Computed values

When GaAl4P4Sb (R3m) is calculated with HSE06, the calculated bandgap energy is 0.66 eV. When Cd2HgZnS4 (Pm) (+3% biaxial strain in the (001) plane, other dimensions held) is calculated with HSE06@PBE, the calculated bandgap energy is 1.54 eV. We ran HSE06 on MgB2Se4 (#87) and found that its calculated bandgap energy is 2.20 eV. We ran HSE06 on CaLaInSn (Amm2) and found that its calculated bandgap energy is 0.00 eV. As measured, unstrained Ti3Ir (Pm-3n) has a band gap of 0 eV (a metal, no gap). We ran r2SCAN on A15 Ti3Ir (Pm-3n) (+0.75% uniaxial strain along [110]) and found that its calculated bandgap energy is 0.00 eV. When Zn7MgS7Se (#156) (keeping the CdZn7S7Se lattice) is calculated with B3PW91, the calculated bandgap energy is 3.18 eV. We ran MS0 on TlRhNbLi (#216) and found that its calculated bandgap energy is 1.10 eV. We ran r2SCAN on Mg3BN3 (magnesium boronitride) (#123) (+1% axial strain in the [001] direction) and found that its calculated bandgap energy is 0.73 eV.